Calculated properties

compound  space group  case  measured  method  remark  result
HgSbP  P3m1  -  -  r2SCAN+D4  -  interlayer slip barrier per unit area 2.32 meV Å⁻²; barrier height for layer gliding (at the higher-barrier gap where there are two) 2.32 meV Å⁻²
AgCd2InSe4  I-42m  -  -  HSE  -  calculated band-gap energy 1.19 eV
Mg8Cu16H  Cm  no spin  -  r²SCAN  -  density 5.92 g cm⁻³; cohesive energy 3.24 eV/atom; DOS at E_F 0.352 per eV per atom
Tm₂(SO₄)₃  Pbcn  -  -  HSE  4f moments left out  magnetic moment 0.00 μ_B/atom
Nb7Co6  R-3m  (0001) surface  -  BEEF-vdW, on RPBE's structures  -  H adsorption energy (BEEF-vdW) -0.91 eV; E_ads of OH (BEEF-vdW) -1.99 eV; ΔE_H* − ΔE_OH* (BEEF-vdW) 1.08 eV
CoIn₁₂V₃O₂₈ (cobalt indium vanadium oxide)  Imm2  -  -  r²SCAN  -  mean atomic volume 11.9 Å³/atom
CuZn₁₈W₁₇N₃₆ (copper zinc tungsten nitride)  P3m1  -  -  r²SCAN  -  mean atomic volume 9.9 Å³/atom
(0 1 0) orthorhombic zinc germanium nitride surface  -  atoms: as cut  -  HSE06, as a correction to r2SCAN+rVV10  -  IP (HSE06) 6.40 eV; EA (HSE06) 3.10 eV
Bi₃Ta₁₂NbO₃₆ (bismuth tantalum niobium oxide)  P1  -  -  r²SCAN  the magnetic order is undecided  maximum on-site magnetic moment 1.06 μB; magnetization 0.04 T; energetic preference for ferromagnetism over the lowest-lying alternative ordering 0.0 meV per magnetic atom
YPd₂Al intermetallic  P6₃/mmc  -  -  r²SCAN  -  formation energy per atom -0.96 eV/atom
perovskite holmium chromite  -  -  -  r2SCAN+rVV10  4f moments left out  magnetic moment 0.00 μ_B/atom
silicon diselenide  P2₁/c  -  SiSe2 (phase not stated): density 3.665 g/cm³, cohesive energy 3.61 eV per atom (heats of formation)  r2SCAN+rVV10  -  density 3.65 g cm⁻³; energy relative to the most stable decomposition products -500 meV atom⁻¹; cohesive energy 3.91 eV/atom
Ba₅OS₄  I4  -  -  DD-r2SCANH with spin-orbit coupling  -  calculated band-gap energy 3.99 eV
CdAu₂SiSe₂S₂  C2  -  -  r2SCAN+rVV10  -  mean atomic volume 23.0 Å³/atom
ordered CdTe₀.₈₇₅Se₀.₁₂₅  F4̄3m  substitutional F on the Te site (FTe)  -  the study of a defect in HSE06 (with r2SCAN+rVV10's lattice and size correction)  -  HSE06 acceptor ionisation energy of the defect, measured from the top of the valence band 1.37 eV; HSE06-calculated depth ΔE of the deepest defect level from the closer of E_c and E_v 0.03 eV; E_C − E_D for F (HSE06) 0.03 eV
CsAg2BiS3  P21/c  -  -  r²SCAN  -  ε_∞ (r2SCAN) 7.22
Pb4(CO3)Cl6·H2O  P21/m  -  volume 18.94 Å³/atom (diffraction)  r2SCAN+rVV10  -  mean atomic volume 18.6 Å³/atom
RhNb15N16  Fmm2  -  -  r²SCAN  -  calculated band-gap energy 0.00 eV
TaNi5Zn2  I4/mmm  (114) surface, no spin  -  r²SCAN  -  E_vac − E_F 4.94 eV
SbSe₂  C2/m  -  -  r2SCAN+D4  -  B_0 27 GPa
Ti2Ge3  Immm  -  -  r²SCAN  -  shear modulus 74 GPa; E-modulus 185 GPa
PbZn15Ta8N24  P1  -  -  r2SCANh  -  magnetic moment 0.00 μ_B/atom
Re₃Se₄Br  P2₁/c  -  -  r2SCAN+rVV10  -  B_0 25 GPa
Y16Rh15Cd  Fm-3m  (110) surface  -  r²SCAN  -  γ_surf 1.31 J/m2